DFT results

crystal, symmetry, system, functional, result, measured
trigonal ordered MoS0.5SeTe0.5, No. 156, P3m1 order with 4% unlike pairs, r2SCAN+D3(BJ), density ρ 6.743 g/cm³; mean NN distance 2.522 Å; lattice parameter along the a axis 3.323 Å; lattice parameter c 26.24 Å, -
monoclinic RuCo2IrSi4, No. 6, -, DFT-PBEsol, density ρ 8.709 g/cm³; mean NN distance 2.325 Å; lattice parameter along the a axis 5.481 Å; unit cell dimension b 2.938 Å; lattice parameter c 6.200 Å; β (conventional cell) 90.66 °, -
CaF2-type Al2Pt, -, +1% biaxial strain in the (001) plane, DFT-PBE, density ρ 7.815 g/cm³; mean NN distance 2.581 Å; minimum distance from Al to its nearest neighbors 2.581 Å; distance from Al to its farthest first-shell neighbor 2.581 Å; strain perpendicular to the (001) plane -1.237 %, unstrained Al2Pt (Fm-3m): density 7.963 g/cm³ (X-ray)
T′-PdLa2O4, -, -, DFT-PBEsol, density ρ 7.412 g/cm³; mean NN distance 2.101 Å; lattice parameter along the a axis 3.930 Å; lattice parameter c 13.00 Å; mean bond length between the Pd site and its 4 nearest neighbours 1.965 Å, "density 7.177 g/cm³ (powder, X-ray), a = 4.055, c = 12.62 Å (powder)"
rhombohedral ReWS2Se2, No. 160, -, PBE+D3(BJ), density ρ 8.880 g/cm³; mean NN distance 2.443 Å; lattice parameter along the a axis 3.190 Å; lattice parameter c 37.70 Å; mean bond length between the W site and its 6 nearest neighbours 2.468 Å, -
trigonal ordered Mg0.1Cd0.1Hg0.8Se, No. 156, -, DFT (r2SCAN), density ρ 7.168 g/cm³; mean NN distance 2.664 Å; lattice parameter along the a axis 4.362 Å; lattice parameter c 35.59 Å; mean bond length between the Hg site and its 4 nearest neighbours 2.680 Å, -
rhombohedral PdNi, No. 166, -, DFT-PBE, density ρ 10.27 g/cm³; mean NN distance 2.629 Å; lattice parameter along the a axis 2.698 Å; lattice parameter c 12.71 Å; mean bond length between the Ni site and its 12 nearest neighbours 2.664 Å, -
B2 RhTi, No. 221, -, DFT-PBE, density ρ 8.339 g/cm³; mean NN distance 2.692 Å; lattice parameter along the a axis 3.108 Å; mean bond length between the Ti site and its 8 nearest neighbours 2.692 Å, "a = 3.126 Å (CsCl type, 1273 K, X-ray diffraction); RhTi (phase not stated): density 8.31 g/cm³"
tetragonal AlIn2N3, No. 119, -, DFT-PBE, density ρ 5.882 g/cm³; mean NN distance 2.056 Å; lattice parameter along the a axis 3.402 Å; lattice parameter c 14.57 Å; mean bond length between the N site and its 4 nearest neighbours 2.095 Å, -
rhombohedral ordered In0.5Ga0.5P0.5Sb0.5, No. 160, -, DFT-PBEsol, density ρ 5.204 g/cm³; mean NN distance 2.476 Å; lattice parameter along the a axis 4.240 Å; lattice parameter c 20.74 Å; average distance from the Ga site to its first coordination shell 2.354 Å, -
orthorhombic TiSiC2, No. 25, -, rev-vdW-DF2, density ρ 3.685 g/cm³; mean NN distance 1.788 Å; lattice parameter along the a axis 2.572 Å; unit cell dimension b 2.962 Å; lattice parameter c 5.913 Å; mean bond length between the Ti site and its 4 nearest neighbours 2.362 Å, -
HfSiO4, C2, -, DFT-PBEsol, density ρ 3.745 g/cm³; mean NN distance 1.749 Å; lattice parameter along the a axis 9.185 Å; mean bond length between the Hf site and its 4 nearest neighbours 1.934 Å, "HfSiO4 (zircon type (hafnon), I41/amd): density 6.97 g/cm³ (synthetic)"
monoclinic Al3In2BN6, No. 8, -, DFT-PBE, density ρ 4.909 g/cm³; mean NN distance 1.840 Å; lattice parameter along the a axis 11.71 Å; unit cell dimension b 3.164 Å; lattice parameter c 7.665 Å; β (conventional cell) 105.0 °, -
LiGaSTe, Fmmm, at 1 GPa, DFT (r2SCAN), density ρ 4.793 g/cm³; mean NN distance 2.587 Å; mean bond length between the Li site and its 4 nearest neighbours 2.509 Å, -
SrCd2Ag, P4/mmm, -, DFT-PBEsol, density ρ 7.293 g/cm³; mean NN distance 3.042 Å; lattice parameter along the a axis 3.535 Å; lattice parameter c 7.660 Å; mean bond length between the Cd site and its 13 nearest neighbours 3.267 Å, -
tetragonal CuBiSO, No. 129, -, DFT (LDA), density ρ 8.721 g/cm³; mean NN distance 2.323 Å; lattice parameter along the a axis 3.808 Å; lattice parameter c 8.418 Å; mean bond length between the S site and its 4 nearest neighbours 2.353 Å, "a = 3.868, c = 8.561 Å (tetragonal ZrSiCuAs type, powder, literature experiment)"